DFT results

According to GGA-PBEsol, TiV$_{3}$C$_{4}$ in Pmm2 has a volume of 12 Å³/atom.
At the GGA-PBEsol level, Sr$_{2}$CuInO$_{3}$Te in P4/nmm shows a volume of 18 Å³/atom.
According to PET-OMat-S (machine-learned potential), W$_{3}$TiC$_{2}$Si$_{2}$ in P3m1 has a volume of 13 Å³/atom.
According to r2SCAN0, Cu2O in Pn-3m has a volume of 13 Å³/atom. As measured, it has a volume of 12.97 Å³/atom (diffraction).